{"formula": "NiIr₅", "sg": "P6̄m2", "xc": "r2SCAN+rVV10", "ΔHf [eV atom⁻¹]": 0.04}
{"formula": "Ba₂Hg", "sg": "I4/mmm", "xc": "r²SCAN", "electrical resistivity at 300 K [μΩ cm]": 39.3}
{"formula": "BaAgPb", "sg": "P6̄m2", "xc": "r²SCAN", "ΔHf [eV atom⁻¹]": -0.50}
{"formula": "ZnAlSbSe", "sg": "Cc", "xc": "HSE", "ΔHf [eV atom⁻¹]": -0.54}
{"formula": "Cs₂MnSnCl₆", "sg": "P4/mmm", "xc": "HSE", "calculated min. direct gap [eV]": 1.96, "calculated band-gap energy (incl. SOC) [eV]": 1.76}
{"formula": "Th2Al", "sg": "I4/mcm", "xc": "phonons alone in PBEsol, at 300 K", "electron MFP at 300 K [nm]": 4.0}
{"formula": "InTe (indium(II) telluride)", "sg": "C2/m", "xc": "r2SCAN+rVV10", "volume per atom [Å³/atom]": 34.8, "expt.": "InTe (Fm-3m): volume 29.22 Å³/atom (diffraction)"}
{"formula": "YPaPt₄", "sg": "P4/mmm", "xc": "r²SCAN", "calculated band gap [eV]": 0.00}
{"formula": "cubic BaMoO₃", "xc": "r²SCAN", "average interband ε2 from 800 to 2500 nm": 5.6, "spectrally averaged (700–1350 nm) volume-normalised absorption of a small nanosphere in water [μm² per μm³]": 12.5, "spectrally averaged (400–700 nm) volume-normalised absorption of a small nanosphere in water [μm² per μm³]": 28.6}
{"formula": "Cd(OH)F (cadmium hydroxide fluoride)", "sg": "Pmn2₁", "xc": "HSE", "calculated min. direct gap [eV]": 3.81}
{"formula": "CeRh₄B₄", "sg": "P4₂/nmc", "xc": "r²SCAN", "ΔHf [eV atom⁻¹]": -0.60}
{"formula": "PbBe₂N₂", "sg": "I4/mcm", "xc": "HSE", "calculated band gap [eV]": 0.70}
{"formula": "W2Mo3Se2S8", "sg": "P3m1", "xc": "HSE", "calculated band gap [eV]": 1.09}
{"formula": "Na₃Li₂Hg₃", "sg": "P6₃/mcm", "xc": "r2SCAN+rVV10", "theoretical density [g/cm³]": 6.20, "formation energy ΔEcp relative to the most competing phases [meV per atom]": 29, "cohesive energy [eV atom⁻¹]": 1.34, "DOS(EF) [per eV per atom]": 0.34}
{"formula": "InNb₆S₈", "sg": "P3̄", "xc": "r2SCAN+rVV10", "total magnetic moment per atom [μB per atom]": 0.00}
{"formula": "CaAs", "sg": "P6̄2m", "case": "wavelength: 633, thickness: 10", "xc": "GGA-PBEsol", "power reflection coefficient at 633 nm [%]": 42, "plasmonic figure of merit −ε′/ε″ at 633 nm": 0.00, "L* value": 72, "red–green coordinate a*": 1, "CIE 1976 colour parameter b*": -2, "chroma": 2}
{"formula": "Na₂CoH₅", "sg": "P4/mmm", "xc": "r2SCAN with independent particles and r2SCAN's gap", "high-frequency dielectric constant ε∞ in the independent-particle approximation": 3.70, "spread in the absorption edge across light polarizations [eV]": 2.38}
{"formula": "Cu4TiS4", "sg": "I-42m", "xc": "r²SCAN", "high-frequency dielectric constant": 9.27}
{"formula": "CsCl-type potassium iodide", "xc": "vdW-DF3-opt2", "theoretical density [g/cm³]": 3.67, "formation energy ΔEcp relative to the most competing phases [meV per atom]": 41, "expt.": "KI (Fm-3m): density 3.127 g/cm³ (single crystal)"}
{"formula": "YbRh₂P₂", "sg": "I4/mmm", "xc": "r²SCAN", "volume per atom [Å³/atom]": 15.3}
{"formula": "TaPt₅Si", "sg": "P4/mmm", "xc": "r²SCAN", "total magnetic moment per atom [μB per atom]": 0.00}
{"formula": "La₂YbRh₂", "sg": "Cmmm", "xc": "GGA-PBE", "ΔHf [eV atom⁻¹]": -0.58}
{"formula": "CaZn₂O₃", "sg": "Cmc2₁", "xc": "HSE", "total magnetic moment per atom [μB per atom]": 0.00}
{"formula": "TbPb₂Bi", "sg": "P4/mmm", "xc": "r2SCAN+rVV10", "ΔHf [eV atom⁻¹]": -0.41}